## SrRhNiGa2 in I-4m2, No. 119, (100) surface plane, film 4.1 angstroms in thickness
DFT (r2SCAN) results
electronic density of states near the Fermi level (within about 0.2 eV): 0.628 states/eV per atom

## triiron silicide in Fm-3m, No. 225
DFT (LDA) results
electronic density of states near the Fermi level (within about 0.4 eV): 1.038 states/eV per atom
degree of spin polarisation around E_F: 26.80 %
maximum local spin moment: 2.338 μ_B
measured: ordered moment = 1.2 μB (for Fe)

## HfNb2B4 in Immm, No. 71
PET-OMat-S (machine-learned potential) results
average volume per atom: 10.9 A^3/atom

## La2Pt2Si3Ge in Amm2, No. 38
DFT (r2SCAN) results
mean bond length at the Si site for 3-fold coordination: 2.459 angstrom

## Mg3Zn3S2Te4 in P1, Bi substituting for Mg (next to 2 S and 2 Te), 1 in 9
LC-ωPBE results
theoretical HOMO-LUMO energy gap ΔE_HL: 5.456 eV
net magnetic moment of the simulation cell (spin only): 1 μ_B
maximum local spin moment: 0.336 μ_B

## YZnGa5 in P4/mmm, No. 123, neutral Y self-interstitial (Y_i), 28-atom supercell, referenced to the pure elements
PET-OMAD-S (machine-learned potential) results
formation energy: -2.95 eV

## In2Al2PAs3 in P3m1, No. 156
MS-B86bl results
remark: doubtful: it includes the strain energy of another functional's geometry
ΔH_f: -0.37 eV per atom

## Ti3Nb2Al2 in R-3m, (0001) surface, 13.3 Å film
DFT (LDA) results
E_surf: 2.75 J m⁻²